As measured, LiCl (Fm-3m) has a volume of 17.00 Å³/atom (diffraction). According to r2SCAN, rock-salt LiCl has a volume of 16 Å³ per atom.
At the PBEsol level, Zn3STe2 (C222, orthorhombic) (-2.4% biaxial strain in the (001) plane) shows a hole eff. mass (directional harmonic avg.) of 0.226 m_e, an E_strained − E_unstrained of 7.586 meV per atom and an average in-plane normal stress (+ tensile, − compressive) of -1.958 GPa.
In experiments on MnSn0.166667Ge0.166667C0.333333 (alloy, Pm-3m), the saturation moment per atom is 0.144 μB (1.8 K, isothermal magnetization M(H)). According to PW91, Mn6SnGeC2 (P4/mmm) has a net magnetization of 0.6 μ_B/atom.
According to PBE, MoRh (R-3m) has a volume of 15 Å³ per atom.